Computed values

Task: estimate the hybrid DFT (HSE06) result for Au3AsS3 in No. 161.
Answer: calculated least direct gap 2.58 eV and calculated band gap with spin-orbit coupling 2.27 eV

Task: estimate the hybrid DFT (HSE06) result for LaAgTa2O7 in No. 74.
Answer: calculated least direct gap 3.25 eV

Task: estimate the hybrid DFT (HSE06) result for Na12Nb4O15(O2) in Cm.
Answer: calculated least direct gap 4.72 eV, calculated band gap with spin-orbit coupling 4.71 eV, density 3.74 g/cm³ and energy above competing phases 38 meV/atom

Task: estimate the hybrid DFT (HSE06) result for BaPbI in R-3m.
Answer: calculated least direct gap 0.28 eV

Q: What does hybrid DFT (HSE06) give for MgMoS4 in No. 12?
A: The calculated least direct gap is 1.83 eV.

Q: What does hybrid DFT (HSE06) give for CaLaAlTiO6 in No. 146?
A: The calculated least direct gap is 4.84 eV and the calculated band gap with spin-orbit coupling is 4.77 eV.

Task: estimate the hybrid DFT (HSE06) result for SrCa2Sn2O7 in No. 36.
Answer: calculated least direct gap 4.36 eV

Task: estimate the DFT (r2SCAN) result for Sc2O2S in No. 11.
Answer: calculated least direct gap 3.40 eV

Task: estimate the hybrid DFT (HSE06) result for NaAgGeF6 in No. 150.
Answer: calculated least direct gap 4.64 eV, calculated band gap with spin-orbit coupling 4.52 eV, density 3.87 g/cm³ and energy above competing phases 17 meV/atom

Q: What does r2SCAN+rVV10 give for LiSrAs in P63/mmc?
A: The calculated least direct gap is 1.73 eV.

Task: estimate the hybrid DFT (HSE06) result for MgHfN2 in I41/amd.
Answer: calculated least direct gap 1.78 eV and calculated band gap with spin-orbit coupling 1.72 eV

Task: estimate the hybrid DFT (HSE06) result for Al3H4C2(PO4)3 in No. 2.
Answer: calculated least direct gap 5.90 eV and density 2.00 g/cm³

Task: estimate the hybrid DFT (HSE06) result for AgAl2O4 in No. 11.
Answer: calculated least direct gap 1.28 eV

Q: What does hybrid DFT (HSE06) give for Sr3Mg4ON4 in No. 12?
A: The calculated least direct gap is 2.95 eV.

Q: What does hybrid DFT (HSE06) give for Na2TiTeO6 in No. 146?
A: The calculated least direct gap is 4.51 eV.

Task: estimate the hybrid DFT (HSE06) result for SrCaHf2O6 in No. 148.
Answer: calculated least direct gap 6.50 eV

Q: What does hybrid DFT (HSE06) give for EuIn17SbSe8S9 in No. 156?
A: The calculated least direct gap is 1.49 eV.

Task: estimate the hybrid DFT (HSE06) result for Ca4Ag4Bi4Ge4(OH)3Se14Cl in No. 11.
Answer: calculated least direct gap 1.30 eV

Task: estimate the r2SCAN+U result for FeVO4 in No. 152.
Answer: calculated least direct gap 2.88 eV
Measurements on FeVO4 (P-1) find an optical gap of 2.1 eV.

Task: estimate the hybrid DFT (HSE06) result for Lu2MnMo2O12 in No. 60.
Answer: calculated least direct gap 1.90 eV

Q: What does hybrid DFT (HSE06) give for Sm2TiO5 in Pnma (remark: 4f levels left out)?
A: The calculated least direct gap is 5.35 eV.
In the lab, Sm2TiO5 (Pnma) shows an optical gap of 4.7 eV (film, 298 K, oxidised Sm/TiO2 bilayer on quartz, Tauc plot).

Q: What does hybrid DFT (HSE06) give for Ag2MgGeS4 in No. 82?
A: The calculated least direct gap is 2.43 eV.

Q: What does hybrid DFT (HSE06) give for Ba3Hf2O6(O2) in C2/m?
A: The calculated least direct gap is 5.04 eV, the calculated band gap with spin-orbit coupling is 5.00 eV, the density is 7.61 g/cm³ and the energy above competing phases is 55 meV/atom.

Q: What does hybrid DFT (HSE06) give for Ga12O17 in No. 12?
A: The calculated least direct gap is 3.85 eV.

Task: estimate the hybrid DFT (HSE06) result for SrCaGaPN4 in No. 82.
Answer: calculated least direct gap 5.13 eV, calculated band gap with spin-orbit coupling 4.85 eV, density 4.58 g/cm³ and energy above competing phases 68 meV/atom

Q: What does hybrid DFT (HSE06) give for RaNb2O6 in No. 227?
A: The calculated least direct gap is 4.82 eV.

Q: What does r2SCAN+rVV10 give for AlGe2As in Pmm2?
A: The calculated least direct gap is 0.83 eV.

Q: What does hybrid DFT (HSE06) give for Nb2O5 in Pnma?
A: The calculated least direct gap is 4.09 eV.
When Nb2O5 (orthorhombic T-phase, Pbam) is measured, the band gap is 3.42 eV (powder, UV-vis spectroscopy).

Task: estimate the hybrid DFT (HSE06) result for BeB2O4 in No. 148.
Answer: calculated least direct gap 9.61 eV

Task: estimate the hybrid DFT (HSE06) result for double perovskite Ca2AlTaO6.
Answer: calculated least direct gap 5.96 eV and calculated band gap with spin-orbit coupling 5.80 eV

Task: estimate the hybrid DFT (HSE06) result for GaSiAsTe2 in Cc.
Answer: calculated least direct gap 1.28 eV, calculated band gap with spin-orbit coupling 0.95 eV, density 5.03 g/cm³ and energy above competing phases 92 meV/atom

Task: estimate the hybrid DFT (HSE06) result for MgAuScO3 in No. 160.
Answer: calculated least direct gap 3.25 eV and calculated band gap with spin-orbit coupling 2.98 eV